Ga₆B (space group R-3m)
functional: r2SCAN meta-GGA
calculated energy band gap: 0.00 eV

LiFeAlH₆ (space group R3)
functional: HSE06 hybrid DFT
calculated energy band gap: 4.10 eV

CuCrSnSe₄ (space group Imma)
functional: HSE06 hybrid DFT
calculated energy band gap: 0.55 eV
experiment: CuCrSnSe4 (cubic, Fd-3m): band gap 0.5 eV

Co₃Ga₂ (space group R-3m)
functional: GGA-PBEsol
calculated energy band gap: 0.00 eV

Co₂PtS₃ (space group P4₂/mmc)
functional: r²SCAN+rVV10
calculated energy band gap: 0.62 eV

Cu₃Pd(P₂O₇)₂ (space group P-1)
functional: HSE06 hybrid DFT
calculated energy band gap: 3.02 eV

BeO (space group I4₁md)
functional: DD-r²SCANH
calculated energy band gap: 7.88 eV
experiment: BeO (wurtzite, P63mc): band gap 10.6 eV

Ag₃NiNbO₅ (space group P1)
functional: r²SCAN+U
calculated energy band gap: 1.56 eV

Lu2Fe4GeSiC2 (space group Pmma)
functional: r2SCAN meta-GGA
calculated energy band gap: 0.00 eV

La5Mo2O12 (space group C2)
functional: r²SCAN+U
calculated energy band gap: 1.41 eV

Re₃Se₄F (space group C2/m)
functional: HSE06 hybrid DFT
calculated energy band gap: 2.15 eV

TlCd5O(OH)6F5 (space group Pm)
functional: GW (G0W0 from HSE06)
calculated energy band gap: 3.81 eV

W₃O₅ (space group Pnnm)
functional: HSE06 hybrid DFT
calculated energy band gap: 0.83 eV

(NH4)2Rb3Al4TaF22 (space group P1)
functional: DD-r²SCANH with spin-orbit coupling
calculated energy band gap: 10.53 eV

MgCo₂O₃ (space group I4/mmm)
functional: r²SCAN+U
calculated energy band gap: 2.89 eV

CsPaSe₃ (space group Pm-3m)
functional: DD-r²SCANH with spin-orbit coupling
calculated energy band gap: 1.36 eV